Computed values

Within GGA-PBE, LaNiGa2 (space group Cmmm) is found to have a ΔH_f of -0.63 eV per atom.
LaMn2Ir2As12 (space group C2/m) was studied in r2SCAN meta-GGA (remark: doubtful: it includes the strain energy of another functional's geometry), where its ΔH_f equals -0.49 eV per atom.
TiVMo₂S₈ (space group P1̄) was studied in DFT-LDA (remark: doubtful: it includes the strain energy of another functional's geometry), where its ΔH_f equals -0.98 eV per atom.
ZrPtS2Se2 (space group Pm) was studied in DFT-LDA (remark: doubtful: it includes the strain energy of another functional's geometry), where its ΔH_f equals -0.91 eV per atom.
RbKSn₂O₃ (space group R3̄m) was studied in MACE-MPA-0 (machine-learned potential), where its ΔH_f equals -1.55 eV per atom.
Within PET-MAD-S 1.6+D3(BJ) (machine-learned potential), Hf₂TiS₆ (space group C2/m) is found to have a ΔH_f of -1.79 eV per atom.
Within GGA-PBEsol, Pd2LiBi (space group Fm-3m) is found to have a ΔH_f of -0.43 eV per atom.
Within GGA-PBEsol, In₂SbGa₆Al₃P₁₂ (space group C2) is found to have a ΔH_f of -0.29 eV per atom.
ZnSiPAs (space group R3m) was studied in PBE+D3 (remark: doubtful: it includes the strain energy of another functional's geometry), where its ΔH_f equals 0.02 eV per atom.
Within PET-MAD-S 1.6 (machine-learned potential), Li₂GeSeS₂ (space group Cc) is found to have a ΔH_f of -1.00 eV per atom.
Within SevenNet-0 (machine-learned potential), HfTiO₄ (hafnium titanate) (space group P2/c) is found to have a ΔH_f of -3.32 eV per atom. In experiments on HfTiO4 (orthorhombic alpha-PbO2 type, disordered, Pbcn), the formation enthalpy is -2034 kJ/mol (powder, 298 K, oxide-melt solution calorimetry with tabulated oxide enthalpies).
M'-dysprosium tantalate was studied in GGA-PBEsol (remark: not the ground state; doubtful: the cells may be in different spin or electronic states, so their differences needn't come from the stated change), where its ΔH_f equals -3.26 eV per atom.
Within r2SCAN meta-GGA, In5P2AsSb2 (space group R3m) is found to have a ΔH_f of -0.27 eV per atom.
InN (indium nitride) was studied in PW91 (remark: doubtful: it includes the strain energy of another functional's geometry), where its ΔH_f equals 0.08 eV per atom. Experiment gives it a formation enthalpy of -17 kJ/mol.
Within SevenNet-0 (machine-learned potential), Sr₂Pt₃O₈ (space group R3̄m) is found to have a ΔH_f of -1.33 eV per atom.
Within PET-MAD-S 1.6+D3(BJ) (machine-learned potential), an isolated sheet of InSe (indium monoselenide) (space group R3m) (1L) is found to have a ΔH_f of -0.61 eV per atom.
Within PET-OMat-S (machine-learned potential), In₂GaSb₃ (space group Imm2) is found to have a ΔH_f of -0.11 eV per atom.
Within GGA-PBE, InSc₃O₆ (space group R3) (remark: doubtful: it includes the strain energy of another functional's geometry) is found to have a ΔH_f of -3.01 eV per atom.
Al₂In₂P₂AsSb (space group Pm) was studied in DFT-LDA (remark: doubtful: it includes the strain energy of another functional's geometry), where its ΔH_f equals -0.26 eV per atom.
Within SevenNet-l3i5 (machine-learned potential), monoclinic GaAlO₃ is found to have a ΔH_f of -2.44 eV per atom.
Within SevenNet-l3i5 (machine-learned potential), HfZr₂CN₂ (space group Imm2) is found to have a ΔH_f of -1.51 eV per atom.
Ni₅Pd₃Si₂Ge₆ (space group Pm) was studied in optB86b-vdW (remark: doubtful: it includes the strain energy of another functional's geometry), where its ΔH_f equals -0.37 eV per atom.
BaAu2O4 (space group I41/a) was studied in DFT-LDA (remark: doubtful: it includes the strain energy of another functional's geometry), where its ΔH_f equals -1.33 eV per atom.
CoNiCu (space group P3m1) was studied in MACE-MPA-0 (machine-learned potential), where its ΔH_f equals 0.06 eV per atom.
An isolated sheet of BAs (boron arsenide) (space group P6̄m2) (1L) was studied in rev-vdW-DF2 (remark: doubtful), where its ΔH_f equals 0.45 eV per atom.
GeSiCSn (space group R3m) was studied in GGA-PBE, where its ΔH_f equals 0.37 eV per atom.
Within GGA-PBE, ScBr2Cl (space group Pm) (remark: doubtful: it relaxed to a cell whose proportions differ from the given one's by over 8%) is found to have a ΔH_f of -1.87 eV per atom.
Within MACE-MPA-0 (machine-learned potential), Na₃TlTe₃ (space group Pm3̄m) is found to have a ΔH_f of -0.58 eV per atom.
Within SevenNet-0 (machine-learned potential), Ti2SnSiO8 (space group I-4m2) is found to have a ΔH_f of -2.37 eV per atom.
Within PET-OMat-S (machine-learned potential), Si₂CGe (space group Cm) is found to have a ΔH_f of 0.29 eV per atom.
Within GGA-PBE, an isolated sheet of W₂MoS₅Se (space group Cm) (1L) (remark: doubtful: it includes the strain energy of another functional's geometry) is found to have a ΔH_f of -0.84 eV per atom.
SnSi₃Ge₄ (space group Amm2) was studied in PET-MAD-S 1.6 (machine-learned potential), where its ΔH_f equals 0.06 eV per atom.